{"formula": "La₂O₃ (0001) facet (hexagonal phase, hydroxylated with OH, rearranged) after an areal HF uptake of 1.7 nm⁻²", "case": "in-plane supercell area: 1.20 nm2", "xc": "HSE06//r2SCAN+rVV10", "remark": "a rebuilt layer, which a real surface needn't reach", "E_HOMO of the slab's top half (vs. vacuum level) [eV]": -5.61, "lowest unoccupied eigenvalue of the upper half of the slab, aligned to the vacuum level [eV]": -0.91}
{"formula": "gas-phase silylation Pt(CH3)2(cod) + Si2H6 → Pt(SiH3)(CH3)(cod) + SiH3CH3", "case": "cod: 1,5-cyclooctadiene", "xc": "PBE0-D3(BJ)//ωB97X-D3(BJ)", "remark": "not checked against measurements", "H(TS) − ΣH(isolated starting reactants) at 298 K for step 1 of 2 on the singlet path [kJ mol⁻¹]": 66.3}
{"formula": "the aqueous equilibrium [Ru(H2O)6]²⁺ + C3H3N2⁻ ⇌ [Ru(C3H4N2)(OH)(H2O)4]⁺ + H2O", "case": "ligand, in any protonation state: pyrazole", "xc": "ωB97M-V/SMD//B3LYP-D4 with 12 explicit outer waters plus a DLPNO-CCSD(T) correction found without them", "remark": "the same calculation in ωB97M-V/SMD missed its lab check; the method's mean absolute error on like measurements is 2.3 log units; a structure keeps a stray imaginary mode", "log10 of the stability constant at 25 °C": 14.5}
{"formula": "Si₃₆N₂₂C₂₈H₅₄ model of a-SiCN:H at 39 at% H", "case": "reaction Si-H + H2 → Si-H + H2 of one molecule with one Si-H bond, at one 1.46 Å Si–H bond selected for a low product energy, attacked Si coordinated by 1 H and 3 N, leaving H by 1 Si", "xc": "rev-vdW-DF2 on r2SCAN+rVV10 geometries", "remark": "not checked against measurements; the glass is a bond-switching model", "energy of the pre-reaction complex relative to the gas-phase molecule and the bare glass [eV]": -0.01}
{"formula": "oxygen atom transfer from adsorbed WO((CH₃)₃CN) to the W(110) surface leaving adsorbed W((CH₃)₃CN)", "xc": "optB88-vdW//rev-vdW-DF2", "remark": "the same calculation in rev-vdW-DF2 missed its lab check; the saddle has no imaginary mode on a rigid slab; the barrier may be too low, as DFT didn't follow the whole path", "activation barrier relative to the adsorbed reactant [eV]": 1.08}
{"formula": "amorphous InGaZnO4 of low density (5.24 g/cm³)", "case": "O atom (of a hydroxyl; neighbours Zn at 2.12 Å (which has 4 O), In at 2.25 Å (5 O), In at 2.40 Å (6 O); H at 0.970 Å; 0.97 Å from the defect) at interstitial H (charge +1; as a hydroxyl; nearest metals In at 2.8 Å, Zn at 2.9 Å, In at 3.0 Å, Zn at 3.0 Å and In at 3.1 Å), 1 eV broadening, energy scale calibrated to ZnO's measured peak", "xc": "r2SCAN with half a core hole", "remark": "such values missed their lab check; a learned potential made the glass; includes a lasting rearrangement of the glass", "oxygen K-edge XAS onset (0.25 Mb cross-section threshold) [eV]": 533.03, "centroid energy of the O K-edge absorption spectrum between 528 and 548 eV [eV]": 539.71, "E_peak (O K-edge XAS, peak 1 of 4) [eV]": 536.1, "O K-edge XAS peak position (peak 2 of 4) [eV]": 538.7, "energy of the 3rd of 4 peaks in the O K-edge XAS spectrum [eV]": 543.5, "energy of the 4th of 4 peaks in the oxygen K-edge X-ray absorption spectrum [eV]": 546.1}
{"formula": "tetragonal WSi₂(112) slab with Si termination and a NO adsorbate layer", "case": "periodic surface cell of 1.24 square nanometres", "xc": "rev-vdW-DF2", "remark": "not checked against measurements; the surface itself rearranges", "mean energy of adsorption per adsorbed species at 3.2 nm⁻² (more negative = stronger binding, zero = unbound) [eV]": -2.84, "mean energy of adsorption per adsorbed species at 4.8 nm⁻² (more negative = stronger binding, zero = unbound) [eV]": -2.84}
{"formula": "near-interfacial oxygen vacancy in the Al₂O₃/Si(001) system", "case": "0.2 Å into the amorphous Al2O3 from interface 1, the upper (001) face of Si against Al2O3, total charge +1, reaction: H in the O vacancy → the vacancy + H on a nearby anion", "xc": "DFT-r2SCAN", "remark": "one path at one site in one model; more than one step, with one saddle converged; only H's modes are counted; not checked against measurements", "zero-point vibrational energy (ZPVE) correction to the forward barrier height, with H [eV]": -0.099, "zero-point vibrational energy (ZPVE) correction to the forward barrier height, deuterium case [eV]": -0.070, "zero-point vibrational energy correction to the reverse activation barrier, ordinary hydrogen (¹H) [eV]": -0.202, "ZPE correction to the reverse activation energy (D) [eV]": -0.143, "ZPE(final state) − ZPE(initial state), H isotope [eV]": 0.102, "reaction ZPE change, products minus reactants, with D [eV]": 0.072}
{"formula": "amorphous In-Ga-Zn-O (In:Ga:Zn = 1:2:1)", "case": "O atom (bonded to 1 In and 2 Ga; 3.59 Å from the defect) at interstitial H (charge +1; as a hydroxyl; nearest metals Zn at 2.4 Å, Ga at 2.4 Å, In at 2.4 Å, Ga at 2.8 Å and In at 2.8 Å)", "xc": "LAK on r2SCAN geometries", "remark": "such values missed their lab check; a learned potential made the glass", "nuclear quadrupole coupling constant C_Q of ¹⁷O [MHz]": 6.02}
{"formula": "reaction RuCl₄* + Al* → RuCl₃* + AlCl* on the Ru(0001) surface", "xc": "r2SCAN+rVV10//rev-vdW-DF2", "remark": "the same calculation in rev-vdW-DF2 missed its lab check; further bonds break past the saddle", "activation barrier from reactants adsorbed at infinite separation [eV]": 0.39}
{"formula": "(303̄5) boundary between twin-related grains of WC-type TaN", "xc": "r2SCAN + Landauer transport", "remark": "this method missed its lab check on pure metals' clean boundaries; a lower structure may exist; sensitive to the cell, as the crystal has few channels; may not be converged", "specific resistance (resistance × area) [fΩ m²]": 117, "1 − T̄ (T̄ = mean electron transmission probability) [%]": 76.3, "G/A (Landauer) [×10¹⁵ S/m²]": 0.006545}
{"formula": "OH-terminated m-HfO₂(1̄11) (terminal OH: 2.3 nm⁻², bridging OH: 2.3 nm⁻²)", "case": "surface Hf atom (bonded to 6 O, and to O of the adsorbate; 1.8 Å below the adsorbate-free surface's top heavy atom; one of 2 alike) beside reacted acetylacetone (enol) (split into C5H7O2 (on Hf) and H (on O)), adsorbed at a surface density of 0.76 × 10¹⁴ per cm²", "xc": "r2SCAN ΔSCF on r2SCAN+rVV10 geometries", "remark": "its lab check passed, but had no case like this; its calibration, in a metal, may not carry over; other products may be lower; less sure for a transition metal in a compound", "Hf 4f7/2 BE (vs. E_vac of the adsorbate-free surface, one-point calibration to experiment) [eV]": 21.45}
{"formula": "MoO₂(CH₃)Cl adsorbate on Mo(110)", "xc": "rev-vdW-DF2", "d_max(C-H) within the adsorbate [Å]": 1.15, "d_Mo–Cl of the adsorbed species [Å]": 2.51, "d_max(Mo-O) within the adsorbate [Å]": 2.24}
{"formula": "gas-phase dissociation HfMe4⁻ → HfMe3 + CH3⁻", "xc": "ωB97M-V//ωB97X-D3(BJ)", "remark": "not checked against measurements; the ion is at best metastable", "dissociation energy at 0 K [eV]": 3.22}
{"formula": "Al on the Hf sublattice at the 180° domain boundary on (100) in polar orthorhombic Hf₀.₅Zr₀.₅O₂ (Pca2_1, No. 29)", "case": "with the tetragonal pattern reversed and the polar layers in register, cations ordered in planes that alternate along c, charge -1, defect at (0, 0, 0) of the non-polar parent's cell, one defect per 51 Å² of wall, wall moving with oxygen crossing the cation plane", "xc": "LDA on r2SCAN+rVV10 geometries", "remark": "not checked against measurements", "domain-wall propagation barrier in the absence of the defect, at equal wall area [eV]": 0.138}
{"formula": "otherwise hydrogen-covered Si₀.₅Ge₀.₅(001)-(2×1) surface", "case": "reaction SiHCl3(g) → SiHCl2* + Cl* (dissociative adsorption) at the two atoms of one dimer (bare Si and bare Si), 2.46 nm² simulation cell", "xc": "r2SCAN+rVV10", "remark": "one random arrangement of the alloy", "R(Si-Si) in the transition-state geometry, new bond [Å]": 3.09, "TS distance between the Cl and Si atoms that become bonded [Å]": 2.43, "transition-state interatomic distance of the Si–Cl bond broken in the reaction [Å]": 2.16, "lower bound on the imaginary frequency of the transition state [cm^-1]": 102}
{"formula": "gaseous AlMe(OEt)", "case": "name: ethoxo(methyl)aluminium", "xc": "ωB97M-V//ωB97X-D3(BJ)", "proportion of Al 3s character in the vertically ionised molecular orbital [%]": 36, "proportion of Al 3p character in the vertically ionised molecular orbital [%]": 30, "proportion of C 2p character in the vertically ionised molecular orbital [%]": 12, "proportion of O 2p character in the vertically ionised molecular orbital [%]": 8, "ionized-orbital character not attributable to occupied free-atom shells (vertical ionization) [%]": 7, "r_rms (ionized orbital, vertical ionization) [Å]": 1.8}
{"formula": "Σ41 (910)[001] symmetric tilt grain boundary in fcc Rh", "xc": "DFT-r2SCAN", "remark": "not checked against measurements", "work of separation, W_sep [J m⁻²]": 4.00}
{"formula": "ScI₃* + H* → ScI₂* + HI* step on the (111) surface of Al₃Sc with mixed Al/Sc termination", "xc": "rev-vdW-DF2", "remark": "this method puts whole depositions too far uphill", "ΔE_r (each adsorbed species calculated separately) [eV]": 2.47}
{"formula": "rutile GeO2", "sg": "P42/mnm", "case": "N migration by the vacancy mechanism, path: the lowest for long-range travel, on O's site, paired with a vacancy of O, charge +1", "xc": "DFT-HSE06", "remark": "not checked against measurements", "activation energy for migration [eV]": 2.68}
{"formula": "Sb adatom on a free-standing 1H-WSe₂ monolayer with a nearest-neighbour Se divacancy in the top layer", "xc": "r2SCAN+rVV10", "remark": "this method missed its lab check", "E_sheet + E_free atom − E_sheet+atom at the most stable site [eV]": 3.39, "ΔE_TS for atom permeation, referenced to the gas-phase atom [eV]": 2.24, "formation energy at the most stable site, referenced to bulk Sb [eV]": -0.60, "transition-state energy for passing through the sheet, relative to bulk Sb [eV]": 5.03, "ΔE at the most stable site, relative to an adatom on the defect-free sheet [eV]": -3.14, "ΔE_TS for passing through the sheet (ref. adatom on pristine sheet) [eV]": 2.49}
{"formula": "reaction TiCl* + H* → Ti* + HCl* on Si-terminated TiSi(210) (axes b < c < a)", "xc": "RPBE//rev-vdW-DF2", "remark": "this method puts whole depositions too far uphill", "ΔE_r (each adsorbed species calculated separately) [eV]": 2.18}
{"formula": "OH-terminated α-cristobalite SiO₂(101) bearing 4.9 single Si–OH groups per square nanometer", "case": "intact adsorbed AlCl3, adsorbed at a surface density of 0.61 × 10¹⁴ per cm²", "xc": "r2SCAN on r2SCAN+rVV10 geometries", "E_vac(with adsorbate) − E_vac(without adsorbate) [eV]": 0.54}
{"formula": "amorphous In-Ga oxide (In:Ga = 1:2)", "case": "O atom (bonded to 2 In and 2 Ga; 3.67 Å from the defect) at interstitial H (charge -1; as a hydroxyl; nearest metals In at 2.6 Å, In at 2.7 Å, Ga at 2.9 Å, Ga at 3.0 Å and Ga at 3.2 Å)", "xc": "HSE06 on r2SCAN geometries", "remark": "such values missed their lab check; a learned potential made the glass; metals trap two of the electrons, and in HSE06 such forms are almost never as stable as charge +1; includes a lasting rearrangement of the glass", "nuclear quadrupole coupling constant C_Q of ¹⁷O [MHz]": -1.55}
{"formula": "vacancy-compensated Al-doped Pca2₁ ZrO₂, Al on 6.25% of cation sites and vacancies on 1.56% of O sites", "case": "(001) film with ε_xx = ε_yy = 0% in the film plane, one quasirandom Zr₃₀Al₂O₆₃ supercell, monodomain, index 1 for the long axis, index 3 for the polarization direction relative to fluorite", "xc": "DFT-r2SCAN", "remark": "not checked against measurements", "piezoelectric charge constant d33,f of a clamped film, perpendicular to the film plane [pm/V]": -2.71}
{"formula": "PCl3 adsorbed on hydroxylated anatase TiO2(001), with 4.7 terminal OH per nm²", "case": "coverage 0.78 per nm², intact", "xc": "r2SCAN+rVV10", "remark": "the real surface's reconstruction is left out", "shortest H···Cl hydrogen-bond distance (surface O-H donor) [Å]": 2.44, "largest P-Cl bond length change, adsorbed minus free molecule [Å]": 0.034}
{"formula": "aluminium nitride", "case": "interstitial Al (Alᵢ), charge +2, spin 1/2, about C3v symmetry, nucleus: N with 4 Al at 1.88 to 1.90 Å, 4.72 Å from the atom with the most spin, mean of 3 alike", "xc": "r2SCAN on HSE06 geometries", "remark": "this charge is never the stable one; rough, as it's sensitive to the k-mesh; in a test radical the isotropic part was over 25% off the all-electron value", "¹⁴N isotropic hyperfine coupling constant [MHz]": 3.36, "nitrogen-14 anisotropic hyperfine parameter (A∥ − a)/2 [MHz]": 0.14}
{"formula": "Ir(CH₂CHCH₂)₂(a) → Ir(CH₂CHCH₂)(CH₂CHCH)(a) + H(a) on the Ir(111) facet", "xc": "RPBE//rev-vdW-DF2", "remark": "the barrier may be far too high, as the path may not begin at the reactant's lowest pose", "activation barrier relative to the adsorbed reactant [eV]": 0.66}
{"formula": "gas-phase reaction Si(CH3)3(NHSi(CH3)3) + Si(OH)3(Si(OH)3) → Si(CH3)3(Si(OH)3) + Si(CH3)3(NHSi(OH)3)", "case": "second reactant: a molecular model of an oxygen vacancy, which is an Si-Si bond; surface modeled: silica", "xc": "ωB97M-V//ωB97X-D3(BJ)", "remark": "not checked against measurements", "298 K activation enthalpy for the singlet channel measured from the separated-reactant asymptote [kJ mol⁻¹]": 102.0}
{"formula": "indium mononitride", "sg": "No. 186", "case": "As replacing N at the I_1 fault, (0001) plane,, q = 0", "xc": "DFT-r2SCAN", "remark": "not checked against measurements", "segregation energy at the site closest to the fault plane (negative = bound) [eV]": -0.086, "change in fault energy per 1% of sites, estimated for a dilute random solid solution [mJ/m²]": -1.0}
{"formula": "attack of water that breaks the Ge–Ge bond of the SiGe cluster model GeH(SiH₃)₂-GeH₃ in the aqueous phase", "case": "adduct-free direct route in pure H₂O, 3 explicit waters in addition to the reactants", "xc": "ωB97M-V/C-PCM//B3LYP-D4", "remark": "this method missed its lab check; the change with temperature is unreliable; ωB97M-V's barriers for Ge and SiGe are far above those from measured etch rates", "decadic logarithm of the Eyring–Polanyi rate per bond in s⁻¹ at 80 °C in neat water": -16.6, "decadic logarithm of the Eyring–Polanyi rate per bond in s⁻¹ at 160 °C in neat water": -12.5}
{"formula": "hexagonal tungsten monocarbide", "xc": "rev-vdW-DF2", "remark": "not checked against measurements", "formation enthalpy [eV per atom]": -0.22, "experiment": "formation enthalpy -0.208 eV per atom (at 298 K, by combustion calorimetry)"}